Calculated properties

Within DFT-r2SCAN, cadmium zinc sulfide (CdZn₅S₆) in R3m (remark: without LO-TO splitting) is found to have an ω_max(Γ) of 347 cm^-1.
Within DFT-HSE06, titanium vanadium nickel silicide (TiVNi₂Si₄) in P4/mmm (remark: without LO-TO splitting) is found to have an ω_max(Γ) of 412 cm^-1.
Within rev-vdW-DF2, ZrTiTe4Br4 in C2 (remark: without LO-TO splitting) is found to have an ω_max(Γ) of 250 cm^-1.
Y2NiSi in Amm2 (on the lattice of Y2IrSi) was studied in DFT-HSE06 (remark: without LO-TO splitting), where its ω_max(Γ) equals 293 cm^-1.
potassium palladium sulfide (K₂PdS₂) in Cmc2₁ was studied in DFT-r2SCAN (remark: without LO-TO splitting), where its ω_max(Γ) equals 324 cm^-1.
titanium silver hydride (Ti₂AgH₂) in I4/mmm was studied in DFT-r2SCAN (remark: without LO-TO splitting), where its ω_max(Γ) equals 1360 cm^-1.
Within DFT-PBEsol, Sc2InN3 in C2/m (remark: without LO-TO splitting) is found to have an ω_max(Γ) of 604 cm^-1.
Within DFT-r2SCAN, PbGe₄C in P3m1 (constrained to the SnGe₄C lattice) (remark: without LO-TO splitting) is found to have an ω_max(Γ) of 615 cm^-1.
Ga₂SSe₂ in I4₁md was studied in DFT-r2SCAN (remark: without LO-TO splitting), where its ω_max(Γ) equals 379 cm^-1.
Within DFT-r2SCAN, Au₂PdZn intermetallic in P4/mmm (remark: without LO-TO splitting) is found to have an ω_max(Γ) of 177 cm^-1.
Within SevenNet-l3i5 (machine-learned potential), Nb₂V₃Fe intermetallic in R3̄m (biaxial ε∥ = -3%, (0001) plane) (remark: without LO-TO splitting) is found to have an ω_max(Γ) of 373 cm^-1.
cesium gold bromide (Cs₂AuBr) in P4/mmm was studied in BEEF-vdW (remark: without LO-TO splitting), where its ω_max(Γ) equals 68 cm^-1.
MgCdTe2 in P-4m2 was studied in DFT-r2SCAN (remark: without LO-TO splitting), where its ω_max(Γ) equals 257 cm^-1.
Within DFT-HSE06, SrCaZr2O6 in Imm2 (remark: without LO-TO splitting) is found to have an ω_max(Γ) of 803 cm^-1.
wurtzite ZnO in P6₃mc (biaxial ε∥ = +1.2%, (101̄0) plane) was studied in DFT-PBEsol (remark: without LO-TO splitting), where its ω_max(Γ) equals 524 cm^-1. Experiment gives ZnO (P63mc) a highest zone-centre phonon of 552 cm⁻¹ (the silent B1 mode, at 10 K, by inelastic neutron scattering, on a single crystal).
Within PET-OMAD-S (machine-learned potential), Al₄N₃P in Pm (biaxial ε∥ = +1.5%, (001) plane) (remark: without LO-TO splitting) is found to have an ω_max(Γ) of 699 cm^-1.
AlBNP in Pmm2 was studied in DFT-r2SCAN (remark: without LO-TO splitting), where its ω_max(Γ) equals 799 cm^-1.
Within DFT-PBEsol, calcium indium tin oxide (CaIn₂SnO₆) in R3 (+1.5% (101̄0) biaxial strain, out-of-plane dimension fixed) (remark: without LO-TO splitting) is found to have an ω_max(Γ) of 569 cm^-1.
Within DFT-HSE06, ZnAg₂SiO₄ in Pc (biaxial ε∥ = +1.5%, (001) plane) (remark: without LO-TO splitting) is found to have an ω_max(Γ) of 922 cm^-1.
Within MACE-MPA-0 (machine-learned potential), strontium gallium phosphide (SrGaP) in P4/nmm (remark: without LO-TO splitting) is found to have an ω_max(Γ) of 351 cm^-1.
Within PET-MAD-S 1.6 (machine-learned potential), lutetium tantalum sulfide (LuTaS₄) in C2/c (remark: without LO-TO splitting) is found to have an ω_max(Γ) of 443 cm^-1.
CsRbPb2F6 in Pm was studied in DFT-PBEsol (remark: without LO-TO splitting), where its ω_max(Γ) equals 432 cm^-1.
Within DFT-PBEsol, indium gallium aluminum arsenide (InGa₃Al₄As₈) in R3m (remark: without LO-TO splitting) is found to have an ω_max(Γ) of 377 cm^-1.
calcium titanate-type Al₂MgO₄ was studied in DFT-r2SCAN (remark: without LO-TO splitting), where its ω_max(Γ) equals 807 cm^-1. When Al2MgO4 (cubic spinel, Fd-3m) is measured, the highest zone-centre phonon is 768 cm⁻¹ (single crystal, confocal Raman).
NbW₄ intermetallic in I4/mmm was studied in SevenNet-0 (machine-learned potential) (remark: without LO-TO splitting), where its ω_max(Γ) equals 177 cm^-1.
PbO in P63/mmc (on the lattice of BaO) was studied in DFT (LDA) (remark: without LO-TO splitting), where its ω_max(Γ) equals 303 cm^-1.
Within DFT-r2SCAN, Al₄CO₄ in Cmc2₁ (+2% [010] uniaxial strain, lateral dimensions fixed) (remark: without LO-TO splitting) is found to have an ω_max(Γ) of 901 cm^-1.
Within DFT-r2SCAN, B₃N₂As in P3m1 (constrained to the B₃N₂P lattice) (remark: without LO-TO splitting) is found to have an ω_max(Γ) of 1133 cm^-1.
PtNbS₃Se in P3m1 was studied in rVV10 (remark: without LO-TO splitting), where its ω_max(Γ) equals 356 cm^-1.
Ba₂SeH₂ in I4/mmm (biaxial ε∥ = -1%, (100) plane) was studied in DFT-HSE06 (remark: without LO-TO splitting), where its ω_max(Γ) equals 869 cm^-1.
IrIn₆ intermetallic in P4/mmm (under an applied pressure of 4 GPa) was studied in HISS (remark: without LO-TO splitting), where its ω_max(Γ) equals 182 cm^-1.
SrCd₄ intermetallic in I4/mmm (constrained to the SrIn₄ lattice) was studied in DFT-PBEsol (remark: without LO-TO splitting), where its ω_max(Γ) equals 128 cm^-1.